With r2SCAN meta-GGA, we obtain for tetragonal CdPtAl<sub>5</sub> (P4/mmm) a density ρ of 5.950 g/cc, a nearest-neighbor distance averaged over all atoms of 2.657 Å, a unit-cell edge length a of 4.155 Å, a length of lattice vector c of 7.153 Å and an average nearest-neighbor distance at the 12-coordinate Cd site of 2.952 Å.
Calculations on kesterite Cu<sub>2</sub>CdGeSe<sub>4</sub> with DFT-LDA (remark: without LO-TO splitting) yield a highest Γ-point phonon frequency of 251 cm⁻¹. When Cu2CdGeSe4 (Pmn21) is measured, the highest zone-centre phonon is 277 cm⁻¹ (powder, 295 K, micro-Raman).
Calculations on orthorhombic InAlPAs (P222<sub>1</sub>) with r2SCAN meta-GGA yield a bulk elastic modulus of 73 GPa.
With GGA-PBEsol, we obtain for Sr2MgSb2 (Cmc21) (-1.6% uniaxial strain along [001]) (remark: without LO-TO splitting) a highest Γ-point phonon frequency of 253 cm⁻¹.
Calculations on trigonal Hf<sub>2</sub>SnSe<sub>6</sub> (P-3m1) with DFT-LDA yield a volume of 23.8 A^3/atom.
Calculations on L21 MnRh<sub>2</sub>Ti (in the MnRh<sub>2</sub>Ga lattice) with HSE06 hybrid DFT (remark: without LO-TO splitting) yield a highest Γ-point phonon frequency of 267 cm⁻¹.
With SevenNet-0 (machine-learned potential), we obtain for orthorhombic V<sub>5</sub>Au (Cmmm) a lowest ω<sub>opt</sub>(Γ) (< 0 if imaginary) of 66.09 cm⁻¹.
Calculations on rhombohedral SbGaN<sub>2</sub> (R3m) with r2SCAN meta-GGA (remark: doubtful: it relaxed to a cell whose proportions differ from the given one's by over 8%) yield a lowest ω<sub>opt</sub>(Γ) (< 0 if imaginary) of -27.59 cm⁻¹.
Calculations on rhombohedral SrYAl<sub>3</sub>Ga (R3m) with r2SCAN meta-GGA yield a volume of 21.3 A^3/atom.
With PBEsol+DMFT, we obtain for Ni2SnSb (P-6m2) (+2.4% biaxial strain in the (0001) plane, other dimensions held) a largest persistent d-electron local moment in the paramagnet of 0.066 μB, a maximum short-time (τ = 0) d-shell moment of 0.975 μB and a m*/m<sub>band</sub> of 1.272.
With r2SCAN meta-GGA, we obtain for rhombohedral In<sub>5</sub>As<sub>4</sub>Sb (R3m) (uniaxial [11-20] strain of +1.5%, laterally clamped) a nearest-neighbor distance averaged over all atoms of 2.668 Å, a minimum distance from In to its nearest neighbors of 2.644 Å and a longest In–X distance (X = first-shell neighbor) of 2.842 Å.
With r2SCAN meta-GGA, we obtain for orthorhombic Li<sub>3</sub>RhO<sub>4</sub> (Cmmm) ((010) in-plane biaxial strain of -1%) a magnetization M of 0.00 Bohr magnetons per atom.